In experiments on Ni (Fm-3m), the ordered moment is 0.62 μB (for Ni, neutron scattering). GGA-PBEsol predicts that hcp nickel (No. 194) has a DOS within ~0.4 eV of EF of 1.663 states/eV per atom, a spin polarization near EF of -68.68 % and a largest on-site spin moment of 0.652 μ_B.
GGA-PBE predicts that Zr_Nb in scandium niobate (ScNbO₄) (No. 26) (1 in 4) has a total spin moment ms of the cell of 0.999 μ_B and a largest on-site spin moment of 0.149 μ_B.
GGA-PBE predicts that a (100)-oriented Sn₈PdPt surface (No. 21) (6.5 Å film) has a mean nearest-neighbor separation of 2.780 angstrom, a vertical distance between the film's topmost and bottommost nuclei of 4.329 angstrom and a minimum distance between any two atoms of 2.709 angstrom.
PBE+D3(BJ) predicts that W2Se3Te (Pmc21) has a length of lattice vector a of 3.335 angstrom, a b-axis lattice constant of 5.764 angstrom, a cell parameter along the c axis of 13.13 angstrom, a mass density of 9.631 g/cm^3, a mean nearest-neighbor separation of 2.567 angstrom and a mean interlayer spacing ⟨d⟩ of 6.567 angstrom.
GGA-PBEsol gives Ge₇C (No. 156) a DOS within ~0.2 eV of EF of 0.144 states/eV per atom, a Hill-averaged shear modulus GH of 47.50 GPa, a VRH-averaged elastic modulus E of 118.9 GPa, an elastic stiffness c11 of 138.9 GPa, an elastic stiffness c12 of 55.28 GPa and an elastic stiffness c13 of 34.02 GPa.
rev-vdW-DF2 predicts that the (110) surface of chalcopyrite AgInSe2 (I-42d) (8.6 Å film) has a VBM depth below vacuum of 5.81 eV.
GGA-PBEsol predicts that a (112̄0)-oriented ordered Mg₀.₅Zn₀.₅Te surface (No. 156) (13.4 Å film) has a VBM depth below vacuum of 5.56 eV.
MACE-MPA-0 (machine-learned potential) predicts that FeCoPt (Imm2) has a Hill-averaged shear modulus GH of 79.84 GPa, a VRH-averaged elastic modulus E of 211.6 GPa, a Poisson's ratio νH in the Hill approximation of 0.325, a polycrystalline P-wave velocity of 4.864 km/s, a vt (polycrystal) of 2.475 km/s and a Debye temperature ΘD from the average sound velocity of 349.8 K.
PBE+D3(BJ) predicts that a nanosheet of ordered Sb₂Se₂.₅S₀.₅ (No. 31) (1 layer) has a mean nearest-neighbor separation of 2.689 angstrom, a thickness d from the bottommost to the topmost atom of 6.341 angstrom, a length of lattice vector a of 3.975 angstrom and a b-axis lattice constant of 9.366 angstrom.
GGA-PBE predicts that Ca2Ir2S5O (Amm2) (remark: doubtful: the gap is so narrow that the bands may be inverted) has a hole conductivity effective mass (directional harmonic mean) of 1.891 m₀.
GGA-PBEsol predicts that the (10-10) surface of PbCa2F6 (P-3m1) (13.7 Å film) has a conduction band minimum below the vacuum level of 1.86 eV.
GGA-PBE gives a (010)-oriented MoW₂ surface (No. 65) (14.3 Å film) a WF of 3.98 eV.
r2SCAN meta-GGA predicts that a neutral Ta vacancy in NbTaTi2Si4 (Pmmm) (32-atom cell) has a DOS within ~0.4 eV of EF of 0.493 states/eV per atom.
GGA-PBEsol predicts that Cd_Zn in ordered ZnSe₀.₅Te₀.₅ (No. 115) (1 in 16) has a length of lattice vector a of 4.166 angstrom, a cell parameter along the c axis of 5.868 angstrom, an average nearest-neighbor distance at the 4-coordinate dopant site of 2.694 angstrom and a change in average atomic volume of 1.356 %.
GGA-PBEsol predicts that a (112̄0)-oriented ordered MgS₀.₆Se₀.₄ surface (No. 160) (8.2 Å film) (remark: doubtful: it includes the strain energy of another functional's geometry) has a surface energy of 0.53 J/m2.
DFT-LDA gives In_Ge (4-fold site) in gamma-germanium nitride (No. 227) (8.33% In) (remark: doubtful: the moment doesn't fit the electron count, so bands are partly filled on this k-mesh) a total spin moment ms of the cell of 0.800 μ_B and a largest on-site spin moment of 0.098 μ_B.